In2SiO5 (Pnnm) by r2SCAN -> energy of formation -2.23 eV per atom
cobalt beryllium oxide (CoBe$_{3}$O) (P-4m2) by PBEsol -> bulk modulus 182 GPa
Ga$_{2}$SiTe$_{5}$ (P4$_{3}$) by r²SCAN+rVV10 -> density 5.10 g/cm³, energy above competing phases 12 meV/atom, cohesive energy 3.19 eV/atom
strontium aluminum sulfide (Sr$_{2}$AlS$_{3}$) (C2) by r2SCAN -> density 3.03 g/cm³, energy above competing phases 124 meV/atom, cohesive energy 4.58 eV/atom
titanium chromium germanide (Ti$_{4}$Cr$_{2}$Ge$_{5}$) (Ibam), double counting: fixed, bands: pbesol, kelvin: 600 by PBEsol+DMFT at 600 K with a fixed double counting -> magnetic ions' share of the states at the poorer edge of the gap by DMFT, taken as 0 if there is no gap or a wide band sets it 0.00 %
strontium chromium silicide (SrCr$_{3}$Si) (P2$_{1}$/m) by r2SCAN -> net moment 0.00 μB per atom
PdTe$_{15}$O$_{31}$ (P1) by HSE06+D3 -> energy of formation -0.94 eV per atom
Fe2In3GaO9 (Cmcm) by r²SCAN+U -> net moment 0.00 μB per atom
ZrSi$_{2}$O$_{6}$ (P-31m), (11-22) slab by r2SCAN -> surface energy 1.58 J/m²
Ba2MoN2 (I-4) by r2SCAN -> volume 34.6 Å³ per atom
TeO$_{2}$ (I-42d) by HSE06 -> calculated band gap 3.06 eV [expt.: TeO2 (P41212): band gap = 3.58 eV (powder, 295 K, diffuse reflectance)]
lead hafnium fluoride (PbHfF$_{8}$) (I-4m2) by HSE06 -> calculated least direct gap 4.43 eV
Si$_{2}$Se$_{3}$ (P6$_{1}$22) by r²SCAN+rVV10 -> calculated band gap 2.30 eV
YInHfTe5 (P3m1) by r²SCAN+rVV10 -> net moment 0.00 μB per atom
Ta$_{2}$ON$_{2}$ (Cmcm) by r2SCAN -> net moment 0.00 μB per atom
BiPuO4 (R-3m) by HSE06 -> largest atomic moment 2.92 μB, magnetisation 0.44 T, lead of parallel spins over the best other order 3 meV per magnetic atom
francium mercury oxide (Fr$_{2}$HgO$_{2}$) (I4/mmm) by the RPA on formation and cohesion (on r²SCAN's orbitals) -> formation energy by the RPA -1.12 eV per atom
CaSn(CO$_{3}$)$_{2}$ (P-1) by r2SCAN -> density 3.54 g/cm³, energy above competing phases 100 meV/atom, cohesive energy 5.64 eV/atom
Li$_{3}$NiScVMo$_{2}$O$_{8}$ (C222) by r²SCAN+U -> largest atomic moment 2.14 μB, magnetisation 0.00 T, lead of parallel spins over the best other order -156.5 meV per magnetic atom
BeGa$_{2}$GeN$_{4}$ (Pna2$_{1}$) by r2SCAN -> net moment 0.00 μB per atom
Al$_{2}$WMoO$_{4}$Cl$_{8}$ (C2/m) by r²SCAN+U+rVV10 -> energy of formation -1.78 eV per atom
CoSn$_{2}$O$_{2}$F$_{3}$ (P2$_{1}$/c) by r²SCAN+U+rVV10 -> energy of formation -2.05 eV per atom
lanthanum telluride (La$_{2}$Te$_{3}$) (I-42d), spin-paired calculation by r²SCAN+rVV10 -> energy of formation -1.87 eV per atom [expt.: La2Te3 (I-43d): formation enthalpy = -187.5 kcal/mol, or -1.626 eV/atom (298 K)]
scandium aluminum nitride (ScAl$_{2}$N$_{3}$) (Cmc2$_{1}$) by r2SCAN -> volume 11.5 Å³ per atom